DFT results

DFT (LDA) predicts that H2Pd2Th(11-20) surface (space group P6/mmm) (9.2 Å film) has a work function Φ of 4.22 eV.
DFT (r2SCAN) gives a neutral In vacancy (site 5 of 5) in In5NP2As2 (space group Cm) (30-atom cell, from the pure elements) a formation energy E_f of 4.18 eV.
DFT (PBE) gives zirconium-site scandium in Si4TiZr (space group F222) (1 in 6) an energy of substitution of 0.58 eV.
HSE06@PBE predicts that CuPt-ordered AlInP2(11-20) surface (4.1 Å film) has a VBM depth below vacuum of 6.21 eV.
DFT (PBEsol) predicts that Ba3Sr(1 1 0) surface (space group Fm-3m) (3.4 Å film) has a calculated E_g of 0.00 eV.
rev-vdW-DF2 predicts that a two-dimensional (2D) nanosheet of HfSSe has a VBM depth below vacuum of 5.77 eV.
DFT (PBE) gives Al3InN10Sc6 (space group Pm) a hole effective mass m_h* harmonically averaged over directions of 0.688 m₀.
DFT (PBE) gives Ba3O9Sn2Zr (space group P4/mmm) a calculated widest gap in the density of states around E_F of 1.342 eV and a calculated E_gap (HOMO-LUMO) of 1.342 eV.
HSE06@PBE predicts that the (0 1 0) facet of disilicon dinitride oxide (Si2N2O) (space group Cmc21) (11.0 Å film) has a VBM depth below vacuum of 7.47 eV.
MACE-MPA-0 (machine-learned potential) predicts that As2OTi2 (space group Cmcm) has an E_f of -1.24 eV/atom.
HSEsol gives MoSSe (space group P-6m2) a calculated widest gap in the density of states around E_F of 1.153 eV and a calculated E_gap (HOMO-LUMO) of 1.153 eV. When MoSSe (P3m1) is measured, the band gap is 1.96 eV (film, 1 layer, 13 K, scanning tunnelling spectroscopy).
HSE06@PBE gives 2H-silicon carbide(10-10) surface (space group P63mc) (8.0 Å film, hydrogen-capped) a VBM depth below vacuum of 5.57 eV.
DFT (LDA) gives a two-dimensional (2D) nanosheet of bismuth telluride (Bi2Te3) (space group R-3m) (3 layers) a VBM depth below vacuum of 5.18 eV. Experimentally, Bi2Te3 (R-3m) has an ionisation energy of 5.3 eV (photoemission threshold).
PW91 predicts that the (0001) surface of 4H-Ag (space group P63/mmc) (4.7 Å film) (remark: doubtful) has a D(E) averaged from about 0.2 eV below to about 0.2 eV above E_F of 0.287 states/eV per atom.
MACE-MPA-0 (machine-learned potential) predicts that La4O4S3Te (space group Cm) has a V/N of 20.6 A^3/atom.
DFT (LDA) predicts that Nb3O8V (space group Immm) (remark: doubtful) has a V/N of 11.0 A^3/atom.